When ordered Ge0.5Sn0.5O2 (Cmmm) (+3% [010] uniaxial strain) is calculated with LDA (remark: doubtful: the pseudopotential, basis or grid may have caused an error), the lowest Γ-point phonon frequency excluding acoustic modes (imaginary reported as negative) is 110.9 1/cm.
We ran HSE06@PBE on a nanosheet of Sn3ZnO4 (biaxial in-plane strain ε = +3%) (remark: doubtful) and found that its E_vac − E_CBM is 2.50 eV.
When AgInSSe (P3m1) (on the lattice of AuInSSe) is calculated with PBE+D3(BJ), the mean nearest-neighbour distance is 2.556 Å and the average distance from the Ag site to its 3 nearest neighbors is 2.552 Å.
We ran optB86b-vdW on perovskite-type Mn4C (-2% (111) biaxial strain) (remark: doubtful) and found that its density of electronic states g(E) within roughly 0.2 eV on either side of the Fermi level is 0.822 states/eV per atom, its spin polarization near the Fermi level is 48.03 %, its maximum atom-resolved spin moment is 3.048 Bohr magnetons, its E(ε) − E(0) is 11.68 meV/atom and its mean biaxial stress (tension positive) is -9.019 GPa.
When Na2O (P63/mmc) is calculated with r2SCAN, the mean atomic volume is 12.7 Å³/atom. As measured, Na2O (Fm-3m) has a volume of 14.25 Å³/atom (diffraction).
When GaP (F-43m) (lattice fixed to that of GaAs) is calculated with RPBE+D3 (remark: without LO-TO splitting), the maximum zone-center phonon frequency (no LO-TO splitting) is 297 1/cm. In experiments on unstrained GaP (zinc blende, F-43m), the highest zone-centre phonon is 367 cm⁻¹ (Raman spectroscopy).
We ran HSE06 on trigonal LiNbO3 (+2.4% [11-20] uniaxial strain) and found that its calculated band-gap energy is 4.79 eV. As measured, unstrained LiNbO3 (trigonal, R3c) has a band gap of 4.2 eV (single crystal).
When B2NP (P-6m2) is calculated with LDA, the ΔH_f is 0.11 eV/atom.